First-principles data

Crystal  Space group  System  Theory  Remark  Result  measured
LaAl3C3  P6_3/mmc  +1.2% biaxial strain in the (0001) plane  GGA-PBEsol  -  near-Fermi-level density of states (DOS, window half-width ≈ 0.4 eV) 0.168 states/eV per atom; E_strain 3.818 meV atom⁻¹; mean in-plane normal stress in the tension-positive convention 3.819 GPa  -
NbMoRu6  P4/mmm  +1% biaxial strain in the (001) plane  rev-vdW-DF2  -  calculated electronic band gap 0.00 eV  -
Co2Si  Fm-3m  spins ferromagnetic  r²SCAN  -  maximum spin magnetic moment on a single atom 0.591 μ_B  -
Ba2ZrTiO6  Pmm2  -2% biaxial strain in the (001) plane  GGA-PBEsol  -  calculated direct band gap 2.880 eV  -
ScAl3O6  R3  -  GGA-PBEsol  -  cell volume per atom 9.4 Å3/atom  -
VNbS4  -  two-dimensional crystal  GGA-PBEsol  -  near-Fermi-level density of states (DOS, window half-width ≈ 0.2 eV) 0.860 states/eV per atom  -
Ti2CN  P-3m1  -  PET-MAD-S 1.6 (machine-learned potential)  without LO-TO splitting  maximum zone-center phonon frequency (no LO-TO splitting) 722 cm-1  -
MgCdZn2Se4  Pm  -  PET-MAD-S 1.6+D3(BJ) (machine-learned potential)  -  shear modulus (VRH average) 20.71 GPa; Young's modulus E in the Hill approximation 55.21 GPa  -
HfTi2Si3C6  P31m  -  SCAN  -  calculated electronic band gap 1.36 eV  -
ordered Ge0.75Sn0.25O2  C2/m  -  r²SCAN  -  cell volume per atom 10.0 Å3/atom  -
TiSiO4  Pmc2_1  -  rigid-ion Morse (force field)  -  lowest optical phonon frequency at Γ (imaginary shown as negative) 28.37 cm-1  -
Sb2S2Te  I4/mmm  -  GGA-PBE  -  cell volume per atom 25.8 Å3/atom  -
LaLuSi2O7  C2  +4.5% shear strain between [100] and [010]  r²SCAN  -  mean nearest-neighbour (NN) spacing 1.743 Å; shortest O–neighbor distance in the first coordination shell 1.618 Å; longest center-to-vertex distance in the O coordination polyhedron 1.667 Å  -
Hg2CrO4  C2/c  on the lattice of Hg2MoO4  rev-vdW-DF2  doubtful  electron effective mass m* 0.61 mₑ  -
CaCu2P2  I4/mmm  -  PET-OMat-S (machine-learned potential)  without LO-TO splitting  maximum zone-center phonon frequency (no LO-TO splitting) 381 cm-1  -
SnZrSe3  R3m  -  GGA-PBEsol  -  D_calc 5.064 g/cm³; mean nearest-neighbour (NN) spacing 2.651 Å; lattice parameter along the a axis 7.312 Å; lattice constant c 9.493 Å; mean distance between the selenium site and the 3 closest atoms 2.681 Å  -
ordered Ge0.4Si0.6  C2/m  -  GGA-PBEsol  -  directionally averaged hole effective mass (harmonic mean) 0.164 mₑ  -
trigonal Se  P3121  -  PBE+D3(BJ)  doubtful: it relaxed to a cell whose proportions differ from the given one's by over 8%  cell volume per atom 24.4 Å3/atom  volume 26.10 Å³/atom (diffraction)
Na2TaNbO6  R3  +2% biaxial strain in the (0001) plane, other dimensions held  HSE06@PBE  -  calculated electronic band gap 4.58 eV  -
Mg6SnP  Amm2  -  DFT-LDA  -  cell volume per atom 21.6 Å3/atom  -
wurtzite AlAs  P6_3mc  on the lattice of GaAs  GGA-PBE  -  shear modulus (VRH average) 38.56 GPa; Young's modulus E in the Hill approximation 96.59 GPa; elastic constant C11 122.0 GPa; elastic constant C12 42.94 GPa; elastic constant C13 29.43 GPa  unstrained AlAs (F-43m): shear modulus 42.4 GPa, Young's modulus 116 GPa
ScGaO3  Cm  -  GGA-PBE  -  cell volume per atom 11.6 Å3/atom  -
HfZrMo2O8  C222  -  r²SCAN  -  magnetic moment per atom 0.33 μB per atom  -
InGa3Te2Se2  P3m1  -1.6% biaxial strain in the (0001) plane  PBE+D4  -  calculated electronic band gap 0.53 eV  -
h-MgO  P6_3/mmc  at 4 GPa  rigid-ion Morse (force field)  -  lowest optical phonon frequency at Γ (imaginary shown as negative) 260.7 cm-1  -
SnPbSSe  P3m1  -  DFT-LDA  -  formation energy per atom -0.42 eV atom⁻¹  -
ordered KCl0.8I0.2  R-3m  -  PET-OMat-S (machine-learned potential)  without LO-TO splitting  maximum zone-center phonon frequency (no LO-TO splitting) 178 cm-1  -
TaSbO5  Pm  at 6 GPa  HSE06@PBE  -  calculated electronic band gap 3.77 eV  -
CdF2  -  sheet  DFT-LDA  -  formation energy per atom -2.10 eV atom⁻¹  -
wurtzite BeO  P63mc  +3% uniaxial strain along [0001]  Tersoff (force field)  -  E_strain 9.766 meV atom⁻¹; uniaxial normal stress (compression negative) 13.88 GPa  -
MgSnO2  P2_1/m  +1% uniaxial strain along [010], other dimensions held  GGA-PBEsol  -  electron effective mass m* 0.66 mₑ  -
α-Ga2O3  R-3c  +1.5% uniaxial strain along [1-100], other dimensions held  GFN1-xTB (tight binding)  -  E_strain 1.530 meV atom⁻¹; uniaxial normal stress (compression negative) 3.060 GPa  -